{"compound": "2H-ZnS", "system": "shear strain of +3% between the [0001] and [11-20] directions", "method": "PBEsol", "calculated minimum direct band gap [eV]": 2.126, "experiment": "unstrained ZnS (2H, P63mc): band gap = 3.91 eV (2 K, gap at Gamma)"}
{"compound": "Cd3ZnSeTe3", "space_group": "R3m", "method": "Stillinger-Weber (force field)", "Voigt–Reuss–Hill shear modulus [GPa]": 23.21, "Young's modulus (Voigt–Reuss–Hill average) [GPa]": 60.13, "elastic modulus C11 [GPa]": 82.37, "elastic modulus C12 [GPa]": 33.67, "elastic modulus C13 [GPa]": 30.79, "elastic modulus C33 [GPa]": 85.79}
{"compound": "tetragonal AgAlSe2", "space_group": "P-4m2, No. 115", "system": "(001) biaxial strain, ε = -1.2%", "method": "HSE06", "calculated minimum direct band gap [eV]": 1.892, "experiment": "unstrained AgAlSe2 (I-42d): band gap = 2.55 eV"}
{"compound": "monoclinic YGa2AlN4", "space_group": "Pm, No. 6", "method": "PBEsol", "electron effective mass m* [mₑ]": 0.19}
{"compound": "AuCOBr", "space_group": "Pmn21", "system": "on the lattice of CuCOBr", "method": "PET-OMAD-S+D3(BJ) (machine-learned potential)", "remark": "without LO-TO splitting", "maximum zone-center phonon frequency (no LO-TO splitting) [1/cm]": 2091}
{"compound": "tetragonal HfZr2Cu", "space_group": "P4/mmm, No. 123", "method": "r2SCAN", "formation energy [eV per atom]": -0.09}
{"compound": "rhombohedral BTe", "space_group": "R-3m, No. 166", "method": "PBEsol on HSE06 bands+SOC", "directionally averaged electron mobility at 300 K [cm²/(V s)]": 475.8, "electron mobility in the ab plane at 300 K [cm²/(V s)]": 618.3, "basal-plane μp at 300 K [cm²/(V s)]": 573.4}
{"compound": "trigonal Sc3As2S", "space_group": "P-3m1, No. 164", "system": "(0001) biaxial strain, ε = +2.4%", "method": "PET-OMAD-S (machine-learned potential)", "atomic volume [Å³/atom]": 19.4}